Simulation summary

When face-centered cubic Co is calculated with GGA-PBE, the C12 is 180.3 GPa, the C44 is 140.6 GPa and the largest local magnetic moment (spin contribution) is 1.688 Bohr magnetons. Experiment gives Co (Fm-3m) a C12 of 160 GPa (298 K) and a C44 of 92 GPa (298 K). Experiment gives Co (cubic close-packed (fcc), nanocrystalline, Fm-3m) an ordered moment of 1.8 μB (film, 21.6 nm, for Co, 300 K, SQUID magnetometry). When Fe (Im-3m, cubic) (initial space group Fmmm, No. 69) is calculated with LDA, the C12 is 200.8 GPa, the C44 is 150.5 GPa, the largest local magnetic moment (spin contribution) is 1.970 Bohr magnetons and the total energy with respect to the body-centered cubic phase is -1.38 meV/atom. In the lab, Fe (Im-3m) shows a C12 of 138.1 GPa (extrapolated to 0 K, ultrasonic), a C44 of 117 GPa (single crystal, 298 K) and an ordered moment of 2.2 μB (for Fe, neutron scattering). We ran GGA-PBE on D03 AlFe3 and found that its C12 is 159.8 GPa, its C44 is 138.8 GPa, its largest local magnetic moment (spin contribution) is 2.362 Bohr magnetons and its isotropic Poisson ratio (VRH) is 0.335. In experiments on AlFe3 (Fm-3m), the C12 is 130.61 GPa (DO3), the C44 is 131 GPa (298 K) and the ordered moment is 2.2 μB (for Fe, Fe_I site with eight Fe neighbours, ordered compound). We ran GGA-PBE on B2 CoFe (Pm-3m, cubic) and found that its C12 is 155.6 GPa, its C44 is 130.0 GPa, its largest local magnetic moment (spin contribution) is 2.781 Bohr magnetons, its isotropic Poisson ratio (VRH) is 0.294, its longitudinal sound velocity vl (polycrystalline) is 6.140 km/s and its polycrystalline transverse sound velocity is 3.314 km/s. As measured, it has an ordered moment of 2.8 μB (for Fe, ordered alloy, approximate, neutron diffraction and magnetization). When rock-salt CrN (Fm-3m) is calculated with GGA-PBEsol (remark: not the ground state), the C12 is 95.31 GPa, the C44 is 66.24 GPa, the largest local magnetic moment (spin contribution) is 1.847 Bohr magnetons, the isotropic Poisson ratio (VRH) is 0.298, the longitudinal sound velocity vl (polycrystalline) is 7.210 km/s and the polycrystalline transverse sound velocity is 3.869 km/s. Experiment gives it an ordered moment of 2.4 μB (for Cr, in the orthorhombic phase below the Néel point, by neutron diffraction). Experiment gives CrN (Fm-3m) a Poisson's ratio of 0.22 (film). We ran GGA-PBEsol on Ni3Sc (Pm-3m, cubic) and found that its C12 is 128.1 GPa, its C44 is 100.4 GPa, its largest local magnetic moment (spin contribution) is 0.197 Bohr magnetons, its isotropic Poisson ratio (VRH) is 0.293, its longitudinal sound velocity vl (polycrystalline) is 5.996 km/s and its polycrystalline transverse sound velocity is 3.242 km/s. We ran GGA-PBEsol on L21 GaFeCo2 and found that its C12 is 180.8 GPa, its C44 is 148.0 GPa, its largest local magnetic moment (spin contribution) is 2.721 Bohr magnetons, its isotropic Poisson ratio (VRH) is 0.303, its longitudinal sound velocity vl (polycrystalline) is 6.186 km/s and its polycrystalline transverse sound velocity is 3.286 km/s. When L12 Ni3Mn (Pm-3m) is calculated with r²SCAN, the C12 is 150.4 GPa, the C44 is 141.4 GPa, the largest local magnetic moment (spin contribution) is 3.618 Bohr magnetons, the isotropic Poisson ratio (VRH) is 0.280, the longitudinal sound velocity vl (polycrystalline) is 6.053 km/s and the polycrystalline transverse sound velocity is 3.345 km/s. As measured, it has an ordered moment of 3.18 μB (powder, for Mn, ordered, W = 0.905, neutron diffraction). When Pr (Fm-3m, cubic) is calculated with GGA-PBEsol, the C12 is 19.40 GPa, the C44 is 41.54 GPa and the largest local magnetic moment (spin contribution) is 1.611 Bohr magnetons. Experimentally, Pr (α-dcph, P63/mmc) has an ordered moment of 0.36 μB (for Pr). When half-Heusler PdMnSb (F-43m, cubic) is calculated with GGA-PBEsol, the C12 is 101.5 GPa, the C44 is 36.04 GPa, the largest local magnetic moment (spin contribution) is 3.835 Bohr magnetons, the isotropic Poisson ratio (VRH) is 0.393, the longitudinal sound velocity vl (polycrystalline) is 4.223 km/s and the polycrystalline transverse sound velocity is 1.771 km/s. Measurements on it find an ordered moment of 3.95 μB (half-Heusler, for Mn, spin moment only, XMCD sum rules). We ran GGA-PBE on L12 FePt3 (Pm-3m, cubic) (remark: not the ground state) and found that its C12 is 185.8 GPa, its C44 is 100.2 GPa, its largest local magnetic moment (spin contribution) is 3.312 Bohr magnetons, its isotropic Poisson ratio (VRH) is 0.339, its longitudinal sound velocity vl (polycrystalline) is 4.335 km/s and its polycrystalline transverse sound velocity is 2.140 km/s. In the lab, it shows an ordered moment of 3.3 μB (Cu3Au type, for Fe, 0 K, saturation moment). We ran GGA-PBEsol on half-Heusler FeNiSb (remark: not the ground state) and found that its C12 is 115.1 GPa, its C44 is 34.70 GPa, its largest local magnetic moment (spin contribution) is 2.848 Bohr magnetons, its isotropic Poisson ratio (VRH) is 0.399, its longitudinal sound velocity vl (polycrystalline) is 4.494 km/s and its polycrystalline transverse sound velocity is 1.843 km/s.